Simulation summary

Q: What does optB86b-vdW give for Cr1 Nb7 (space group I4/mmm)?
A: The theoretical band gap is 0.00 eV.

Q: What does GW (G₀W₀@r²SCAN) give for PbH4 (space group C2/c) (at 2 GPa)?
A: The theoretical band gap is 5.80 eV.

Task: estimate the HISS result for Ag1 Au1 Mg1 (space group I4mm).
Answer: theoretical band gap 0.00 eV

Task: estimate the LDA result for Au5In2Sn2 (space group P-3m1) (remark: doubtful: it relaxed to a cell whose proportions differ from the given one's by over 8%).
Answer: theoretical band gap 0.00 eV

Task: estimate the TASK result for S4 Se2 Ti1 Zr2 (space group P3m1) (+2% uniaxial strain along [11-20]).
Answer: theoretical band gap 0.37 eV

Q: What does HSE06 give for FePb2TaO6 (space group I4/m) (remark: not the ground state)?
A: The theoretical band gap is 2.34 eV.

Q: What does HSE06 give for La6CoSn2 (space group P-62m) (+0.75% biaxial strain in the (0001) plane)?
A: The theoretical band gap is 0.00 eV.

Task: estimate the HSE06 result for Ba1 O12 Sr3 Ti4 (space group Amm2).
Answer: theoretical band gap 3.23 eV
In experiments on Ba0.25Sr0.75TiO3 (alloy, Pm-3m), the band gap is 3.4 eV (film, UV-vis spectrophotometry).

Q: What does r2SCAN give for Hf1 In2 Mg1 O6 (space group R-3) (-1% uniaxial strain along [1-100])?
A: The theoretical band gap is 3.19 eV.

Task: estimate the LDA result for In1 Pd3 (space group Pm-3m) (+2.4% biaxial strain in the (110) plane).
Answer: theoretical band gap 0.00 eV

Q: What does LDA (VWN) give for VIr3 (space group Pm-3m)?
A: The theoretical band gap is 0.00 eV.

Task: estimate the BEEF-vdW result for Cr2 Mo3 (space group P4/mmm).
Answer: theoretical band gap 0.00 eV

Q: What does MN15-L give for Cr5 Si1 (space group Cmmm)?
A: The theoretical band gap is 0.00 eV.

Q: What does HSE12s give for hcp La (space group P63/mmc)?
A: The theoretical band gap is 0.00 eV.
As measured, La (fcc, Fm-3m) has a band gap of 0 eV (a metal, no gap).

Task: estimate the LDA result for C4H10Se (space group P1) (+1% biaxial strain in the (010) plane).
Answer: theoretical band gap 3.89 eV

Task: estimate the PBEsol+SOC result for Li3 Np1 S4 (space group C2/c).
Answer: theoretical band gap 0.00 eV

Q: What does HSE06 give for In2S3 (space group Cc) (-1.5% uniaxial strain along [010])?
A: The theoretical band gap is 2.73 eV.
When unstrained In2S3 (β, I41/amd) is measured, the band gap is 2.0 eV (direct).

Task: estimate the PBEsol+SOC result for WAu7 (space group Fm-3m).
Answer: theoretical band gap 0.00 eV

Task: estimate the LDA result for Sc1 Te2 (space group Immm) (+1.5% uniaxial strain along [010]).
Answer: theoretical band gap 0.00 eV

Task: estimate the HSE12 result for MAX-phase V2GaC (+2% biaxial strain in the (0001) plane).
Answer: theoretical band gap 0.00 eV

Task: estimate the GW (G₀W₀@r²SCAN) result for O8 Pb1 Sr1 W2 (space group I-4).
Answer: theoretical band gap 5.73 eV

Task: estimate the r2SCAN result for K1 La1 Nb1 O6 Ti1 (space group F-43m).
Answer: theoretical band gap 0.00 eV

Q: What does LDA give for Co2P2O7 (space group C2/m) (spins parallel)?
A: The theoretical band gap is 0.00 eV.

Q: What does HSE06 give for Al1 Ga1 O8 Ta2 (space group Cm)?
A: The theoretical band gap is 5.63 eV.